First-principles data

Formula	Space group	System	Theory	Remark	Cell volume per atom [Å³/atom]	experiment
CdI2-type palladium ditelluride	-	at 3 gigapascals	DFT-PBE	-	24.4	PdTe2 (P-3m1) at ambient pressure: volume 23.90 Å³/atom (113 K, diffraction)
Cr2Pt2SnSb	R3m	-	PET-OMat-S (machine-learned potential)	not the ground state	19.9	-
MoSTe	#186	-	vdW-DF	-	23.9	-
ordered Hg<sub>0.5</sub>Zn<sub>0.5</sub>Se<sub>0.5</sub>Te<sub>0.5</sub>	#160	under biaxial strain of -2% in the (10-10) plane	PET-MAD-S 1.6 (machine-learned potential)	-	28.4	-
Hf2ZrNbN4	P2/m	-2.4% biaxial strain in the (001) plane	SevenNet-0 (machine-learned potential)	-	11.5	-
ordered Ba<sub>0.5</sub>Ca<sub>0.5</sub>HfO<sub>3</sub>	#123	-	DFT-r2SCAN	-	13.9	-
stannite copper cadmium tin selenide	#121	-	CHGNet 0.3.0 (machine-learned potential)	-	25.4	volume 24.26 Å³/atom (diffraction)
CuSb2GaS5	P3m1	-	rVV10	-	21.3	-